vdW-DF-C09 run on Fe-Co compound FeCo₇ (P4/mmm), -0.5% axial strain in the [100] direction finished: calculated bandgap energy = 0.0 eV
r²SCAN run on Ba2ZrSnO6 (Fm-3m) finished: formation energy = -3.1 eV atom⁻¹
MACE-MPA-0 (machine-learned potential) run on Ta-Nb-Mo compound TaNbMo₂ (Cmm2) finished: bulk elastic modulus = 260 GPa
r²SCAN run on VSiC2 (P3m1), no spin finished: N(E) within ~0.4 eV of E_F = 0.521 states/eV per atom, total energy referenced to the ferromagnetically initialised calculation = 58.06 meV per V atom
PBE0@PBE run on Zr₃N₂O₃ (Cmcm), +1% axial strain in the [001] direction finished: calculated bandgap energy = 5.0 eV
SevenNet-0 (machine-learned potential) run on Ti₂CN (P4/mmm) finished: Hill shear modulus = 159.2 GPa, Young's modulus E in the Hill approximation = 398.3 GPa, second-order elastic constant C11 = 475.9 GPa, second-order elastic constant C12 = 196.3 GPa, second-order elastic constant C13 = 128.3 GPa, second-order elastic constant C33 = 539.0 GPa; vs experimental value: Ti2CN (alloy, Fm-3m): Young's modulus 430 GPa (sound velocity)
LDA run on NbW3Se8 (Pmm2), -1% biaxial strain in the (010) plane finished: E_strain = 3.053 meV/atom, average of the two in-plane principal stresses (tension taken as positive) = -2.540 GPa
PBEsol run on scandium magnesium oxide Sc₂MgO₄ (R3m) finished: lattice parameter a = 3.383 Å, cell length c = 25.60 Å, density = 3.499 g/cc, mean distance to the closest neighbouring atom = 2.015 Å, shortest O nearest-neighbour distance = 1.958 Å, d_max from O to its first coordination shell = 2.206 Å
GW (G₀W₀@PBE) run on alpha-BeCl₂, under biaxial strain of +2% in the (100) plane, other dimensions fixed finished: calculated direct band gap = 9.352 eV
SCAN run on Ag-Co-Al compound Ag₂CoAl (P3m1), at 2.5 gigapascals finished: net magnetization = 0.3 μB/atom
PBE run on Cs-V-Ga compound Cs₄V₂Ga₇ (R3̄m) finished: lattice parameter a = 6.785 Å, cell length c = 30.21 Å
PBE run on CdCoO2 (R-3m) finished: net magnetization = 0.8 μB/atom
PBE run on face-centered cubic Pt finished: atomic volume = 16 Å³/atom; vs experimental value: volume 15.09 Å³/atom (diffraction)
PBE+U run on SrVSiO₅ (C2/c) finished: atomic volume = 12 Å³/atom
LDA run on tungsten molybdenum telluride WMo₃Te₈ (P6̄m2) finished: calculated direct band gap = 0.854 eV
EAM (force field) run on Fe-Co-Ni compound Fe₂Co₃Ni₃ (R3̄m) finished: frequency of the lowest Γ-point optical mode (negative values denote imaginary frequencies) = 114.0 1/cm